formula; symmetry; functional; atomic volume [A^3/atom]; experiment
tetragonal Ta4NiPt intermetallic; No. 97; EAM (force field); 16.6; -
tetragonal AcLa2O4Br; No. 123; DFT-HSE06; 20.9; -
Zr4Sb2AsP; P-3m1; DFT-PBEsol; 21.1; -
tetragonal Ti6Fe2CoIr3 intermetallic; No. 107; PET-OMat-S (machine-learned potential); 14.2; -
rhombohedral Pb2CGe; No. 160; PET-OMat-S (machine-learned potential); 26.1; -
orthorhombic W3Mo2Ni intermetallic; No. 38; DFT-PBEsol; 14.8; -
monoclinic Mn2Fe2Co intermetallic; No. 8; MACE-MPA-0 (machine-learned potential); 10.7; -
tetragonal AcOCl; No. 129; DFT-HSE06; 21.4; volume = 21.31 Å³/atom (diffraction)
monoclinic Ba2Ir2Al7In intermetallic; No. 10; DFT-HSE06; 22.0; -
trigonal Hg3InGa2Te3I3; No. 157; SCAN+rVV10; 34.2; -
CsRbH2Br3Cl; C2; PET-OMat-S (machine-learned potential); 33.9; -
orthorhombic Ru2BC3; No. 42; DFT-r2SCAN; 9.0; -
Nb5VW4; P4/mmm; MACE-MPA-0 (machine-learned potential); 16.9; -
Ta4Pd; Fmmm; PET-OMat-S (machine-learned potential); 17.6; -
monoclinic Cs2ZnSnTe3Se; No. 8; DFT-HSE06; 38.1; -
monoclinic Nb3CN2; No. 4; r2SCAN+D3(BJ); 10.7; -
monoclinic Y5AgSe2S2; No. 12; DFT-r2SCAN; 23.3; -
monoclinic MnSn4Te2Se3; No. 8; MACE-MPA-0 (machine-learned potential); 28.8; -
tetragonal CsNaTe (cesium sodium telluride); No. 129; PET-OMat-S (machine-learned potential); 41.6; -
cubic DyPd2In intermetallic; No. 225; DFT-r2SCAN; 19.3; volume = 18.97 Å³/atom (diffraction)
tetragonal Hf3TiIn2Al2 intermetallic; No. 107; PET-OMAD-S (machine-learned potential); 19.0; -
AgZn2GaSe4; Fmm2; DFT-HSE06; 24.1; -
rhombohedral Zn2Ta3NbN8 (zinc tantalum niobium nitride); No. 166; DFT-PBEsol; 11.7; -
trigonal AlSiO3; No. 162; SevenNet-l3i5 (machine-learned potential); 11.3; -